{"compound": "hexagonal WSi₂", "method": "revPBE", "cell volume per atom [Å³/atom]": 13.7, "lab value": "WSi2 (I4/mmm): volume 13.48 Å³/atom (diffraction)"}